DFT results

crystal	symmetry	method	result	measured
GaAl2N3	Cmc21	DFT-HSE06	energy of formation -1.19 eV/atom	-
triclinic RhHf₁₅C₈N₈	P1	DFT-r2SCAN	volume 12.1 Å³/atom	-
monoclinic CoSrP₂O₇	P2₁/c	r2SCAN+U	volume 12.7 Å³/atom	volume 12.65 Å³/atom (diffraction)
triclinic CoBi₇Sb₂₄S₄₈	P1	DFT-HSE06	calculated band gap 1.45 eV	-